Simulation summary

monoclinic zirconium triselenide (ZrSe3) in P2_1/m, #11 by r2SCAN+D3(BJ) => calculated bandgap energy 0.61 eV; vs experiment: optical gap = 1.2 eV (ZrSe3 type, optical absorption)
trigonal AlGa2P2As (11-20) surface in P3m1, #156, 4.0 Å thick layer by HSE06@PBE => calculated bandgap energy 2.65 eV
ilmenite-type ZnSnO3 in R-3 by PBE0@PBE => calculated bandgap energy 3.96 eV; vs experiment: band gap = 3.7 eV (powder, optical absorption)
trigonal In2SeS in P3m1, #156, sheet, layer count 4 by r2SCAN+D4 => calculated bandgap energy 1.21 eV
In2AlP2Sb in Imm2 by DFT (r2SCAN) => calculated bandgap energy 0.69 eV
tetragonal RuMnLaSi2 (100) surface in I-4m2, #119, 6.1 Å thick layer by DFT (PBEsol) => calculated bandgap energy 0.00 eV
tetragonal ScLi in P4/mmm, #123 by DFT (PBE) => calculated bandgap energy 0.00 eV
monoclinic ZrHfS3Se in Pm, #6, sheet, layer count 2 by PBE0@PBE => calculated bandgap energy 2.28 eV